First-principles data

compound, symmetry, case, method, result, measured
ZrNbW4Cr2N4, I4mm, -, r²SCAN, lattice parameter along the a axis 4.313 Å; unit-cell parameter c 15.18 Å; calculated density 12.69 g/cm3; average nearest-neighbor distance 2.118 Å; distance from chromium to the closest atom in its first coordination shell 1.941 Å; longest Cr–neighbour distance in the first coordination sphere 1.983 Å, -
NaCuSe, Cmme, -, GGA-PBEsol, lattice parameter along the a axis 6.847 Å; lattice parameter b 8.539 Å; unit-cell parameter c 4.982 Å; calculated density 3.774 g/cm3; average nearest-neighbor distance 2.475 Å; distance from copper to the closest atom in its first coordination shell 2.250 Å, -
SrBi2TiO6, R3, -, r²SCAN, lattice parameter along the a axis 5.912 Å; unit-cell parameter c 14.79 Å; calculated density 7.227 g/cm3; average nearest-neighbor distance 2.098 Å, -
GeSn4S7Se3, P3m1, -, r2SCAN+rVV10, lattice parameter along the a axis 3.666 Å; unit-cell parameter c 30.09 Å; calculated density 4.783 g/cm3; average nearest-neighbor distance 2.577 Å, -
SiCl4, I-43m, at 0.5 GPa, HSE06+D3, lattice parameter along the a axis 6.888 Å; calculated density 1.727 g/cm3; average nearest-neighbor distance 2.013 Å; distance from chlorine to the closest atom in its first coordination shell 2.013 Å; longest Cl–neighbour distance in the first coordination sphere 2.013 Å; volumetric strain -10.91 %, "SiCl4 (phase not stated) at ambient pressure: density = 1.9 g/cm³ (176 K, solid)"
Ba4CoNi3Ga8, Cm, -, r²SCAN, lattice parameter along the a axis 8.172 Å; lattice parameter b 14.18 Å; unit-cell parameter c 6.372 Å; calculated density 6.373 g/cm3; average nearest-neighbor distance 2.640 Å; lattice angle β of the conventional cell 108.7 deg, -
AgSnGaF6, P3, -, r2SCAN+rVV10, lattice parameter along the a axis 5.561 Å; unit-cell parameter c 4.356 Å; calculated density 5.840 g/cm3; average nearest-neighbor distance 2.025 Å; distance from tin to the closest atom in its first coordination shell 2.390 Å; longest Sn–neighbour distance in the first coordination sphere 2.467 Å, -
ScNiGa, P-62m, -3% uniaxial strain along [1-100], r²SCAN, lattice parameter along the a axis 6.660 Å; unit-cell parameter c 3.511 Å; calculated density 6.278 g/cm3; average nearest-neighbor distance 2.544 Å; distance from gallium to the closest atom in its first coordination shell 2.448 Å; longest Ga–neighbour distance in the first coordination sphere 3.020 Å, -
PbSn4HgSe6, P2/m, -, r²SCAN, lattice parameter along the a axis 7.354 Å; lattice parameter b 4.248 Å; unit-cell parameter c 10.38 Å; calculated density 6.947 g/cm3; average nearest-neighbor distance 2.970 Å; lattice angle β of the conventional cell 90.74 deg, -
Ni2AgS4, P2/m, -1.6% biaxial strain in the (001) plane, r²SCAN, lattice parameter along the a axis 5.900 Å; lattice parameter b 6.847 Å; unit-cell parameter c 6.490 Å; calculated density 4.989 g/cm3; average nearest-neighbor distance 2.264 Å; distance from silver to the closest atom in its first coordination shell 2.459 Å, -
EuSrTi2O6, I-42m, +0.75% biaxial strain in the (001) plane, GGA-PBEsol, lattice parameter along the a axis 5.497 Å; unit-cell parameter c 7.801 Å; calculated density 6.076 g/cm3; average nearest-neighbor distance 2.077 Å; distance from europium to the closest atom in its first coordination shell 2.520 Å; longest Eu–neighbour distance in the first coordination sphere 2.999 Å, -
Zn2SbTi3O8, R-3m, -, r²SCAN, lattice parameter along the a axis 5.858 Å; unit-cell parameter c 16.25 Å; calculated density 5.407 g/cm3; average nearest-neighbor distance 2.029 Å; distance from antimony to the closest atom in its first coordination shell 2.243 Å; longest Sb–neighbour distance in the first coordination sphere 2.243 Å, -
Ba2MgAs2, Cmc21, -, r²SCAN, lattice parameter along the a axis 4.595 Å; lattice parameter b 17.38 Å; unit-cell parameter c 8.188 Å; calculated density 4.558 g/cm3; average nearest-neighbor distance 2.932 Å, -
BaAu2AlSn, P4/nmm, at 0.5 GPa, r²SCAN, lattice parameter along the a axis 4.781 Å; unit-cell parameter c 10.65 Å; calculated density 9.237 g/cm3; average nearest-neighbor distance 2.836 Å; distance from gold to the closest atom in its first coordination shell 2.550 Å; longest Au–neighbour distance in the first coordination sphere 2.929 Å, -
Nb3Cr5C4, P4mm, spins ferromagnetic, GGA-PBEsol, lattice parameter along the a axis 3.062 Å; unit-cell parameter c 14.06 Å; calculated density 7.390 g/cm3; average nearest-neighbor distance 1.987 Å, -
SO3, P21/c, -2% uniaxial strain along [001], r2SCAN+D3(BJ), lattice parameter along the a axis 6.053 Å; lattice parameter b 4.035 Å; unit-cell parameter c 8.644 Å; calculated density 2.671 g/cm3; average nearest-neighbor distance 1.457 Å; distance from sulfur to the closest atom in its first coordination shell 1.401 Å, "SO3 (P21/c): a = 6.2, b = 4.06, c = 9.31 Å (X-ray diffraction, on the paper's own axes); unstrained SO3 (asbestos-like form, P21/c): density = 2.42 g/cm³"
tetragonal BiOBr, P4/nmm, -4.5% biaxial strain in the (001) plane, HSE06+D3, lattice parameter along the a axis 3.721 Å; unit-cell parameter c 8.993 Å; calculated density 8.130 g/cm3; average nearest-neighbor distance 2.556 Å; distance from oxygen to the closest atom in its first coordination shell 2.275 Å; longest O–neighbour distance in the first coordination sphere 2.275 Å, "unstrained BiOBr (PbFCl type, P4/nmm): a = 3.92, c = 8.09 Å; unstrained BiOBr (tetragonal, P4/nmm): density = 8.08 g/cm³ (298 K)"
ZnGa2SeTe3, P1, P1 order with 50% unlike pairs, HSE, lattice parameter along the a axis 5.921 Å; lattice parameter b 5.943 Å; unit-cell parameter c 7.134 Å; calculated density 5.406 g/cm3; average nearest-neighbor distance 2.533 Å, -
BaAl2ZrO6, P4/mmm, at 10 GPa, r²SCAN, lattice parameter along the a axis 3.692 Å; unit-cell parameter c 7.347 Å; calculated density 6.276 g/cm3; average nearest-neighbor distance 1.972 Å; distance from zirconium to the closest atom in its first coordination shell 2.424 Å; longest Zr–neighbour distance in the first coordination sphere 2.611 Å, -
Hf2ZrSn2Se10, P-3m1, +1% biaxial strain in the (0001) plane, HSE06+D3, lattice parameter along the a axis 3.812 Å; unit-cell parameter c 31.55 Å; calculated density 6.169 g/cm3; average nearest-neighbor distance 2.688 Å; distance from hafnium to the closest atom in its first coordination shell 2.676 Å; longest Hf–neighbour distance in the first coordination sphere 2.677 Å, -
MgSn5O6, P4mm, at 6 GPa, rev-vdW-DF2, lattice parameter along the a axis 3.815 Å; unit-cell parameter c 12.73 Å; calculated density 6.396 g/cm3; average nearest-neighbor distance 2.154 Å; distance from tin to the closest atom in its first coordination shell 2.208 Å; longest Sn–neighbour distance in the first coordination sphere 2.240 Å, -
beta-Li3TaO4, -, at 5 GPa, r²SCAN, lattice parameter along the a axis 8.336 Å; lattice parameter b 8.366 Å; unit-cell parameter c 9.181 Å; calculated density 6.198 g/cm3; average nearest-neighbor distance 1.960 Å; distance from oxygen to the closest atom in its first coordination shell 1.878 Å, "Li3TaO4 (C2/c): a = 8.508, b = 8.516, c = 9.338 Å (diffraction, on the paper's own axes)"
Cs2FeBrF6, I4/mmm, +2.4% uniaxial strain along [110], r²SCAN, lattice parameter along the a axis 7.098 Å; unit-cell parameter c 8.050 Å; calculated density 4.223 g/cm3; average nearest-neighbor distance 2.191 Å; distance from cesium to the closest atom in its first coordination shell 3.253 Å; longest Cs–neighbour distance in the first coordination sphere 3.549 Å, -
LiHg2InSe2S2, P-4, -, r²SCAN, lattice parameter along the a axis 5.914 Å; unit-cell parameter c 11.89 Å; calculated density 5.951 g/cm3; average nearest-neighbor distance 2.509 Å; distance from indium to the closest atom in its first coordination shell 2.491 Å; longest In–neighbour distance in the first coordination sphere 2.590 Å, -
WMoO6, P4/mmm, at 5 GPa, r²SCAN, lattice parameter along the a axis 3.776 Å; unit-cell parameter c 7.552 Å; calculated density 5.795 g/cm3; average nearest-neighbor distance 1.886 Å; distance from tungsten to the closest atom in its first coordination shell 1.888 Å; longest W–neighbour distance in the first coordination sphere 1.893 Å, -
PuTe, Pm-3m, -, GGA-PBEsol, lattice parameter along the a axis 3.715 Å; calculated density 12.04 g/cm3; average nearest-neighbor distance 3.218 Å, "PuTe (NaCl type, Fm-3m): density = 10.33 g/cm³ (from X-ray cell)"
Fe5Ir, P4/mmm, -, GGA-PBEsol, lattice parameter along the a axis 2.806 Å; unit-cell parameter c 8.770 Å; calculated density 11.34 g/cm3; average nearest-neighbor distance 2.439 Å, -
GdY3Sc4O12, Pm, -, GGA-PBEsol, lattice parameter along the a axis 5.404 Å; lattice parameter b 7.876 Å; unit-cell parameter c 5.692 Å; calculated density 5.454 g/cm3; average nearest-neighbor distance 2.108 Å; lattice angle β of the conventional cell 90.01 deg, -
ScNiAl2, Cmcm, +1.2% uniaxial strain along [100], r²SCAN, lattice parameter along the a axis 4.034 Å; lattice parameter b 9.494 Å; unit-cell parameter c 6.616 Å; calculated density 4.131 g/cm3; average nearest-neighbor distance 2.461 Å; distance from nickel to the closest atom in its first coordination shell 2.410 Å, -
TaPtSe3Te, Cm, -1% biaxial strain in the (100) plane, r2SCAN+D3(BJ), lattice parameter along the a axis 14.09 Å; lattice parameter b 3.605 Å; unit-cell parameter c 6.095 Å; calculated density 8.792 g/cm3; average nearest-neighbor distance 2.541 Å; distance from tantalum to the closest atom in its first coordination shell 2.449 Å, -
stannite Cu2CdSnS4, I-42m, -0.5% uniaxial strain along [110], HSE, lattice parameter along the a axis 5.603 Å; unit-cell parameter c 10.95 Å; calculated density 4.700 g/cm3; average nearest-neighbor distance 2.376 Å; distance from tin to the closest atom in its first coordination shell 2.415 Å; longest Sn–neighbour distance in the first coordination sphere 2.416 Å, "unstrained Cu2CdSnS4 (I-42m): a = 5.586, c = 10.83 Å (298 K); unstrained Cu2CdSnS4 (tetragonal, I-42m): density = 4.77 g/cm³ (X-ray density)"
W2Mo2CrC5, Pm, Amm2 order with 25% unlike pairs, r²SCAN, lattice parameter along the a axis 2.884 Å; lattice parameter b 2.799 Å; unit-cell parameter c 12.50 Å; calculated density 11.13 g/cm3; average nearest-neighbor distance 2.159 Å, -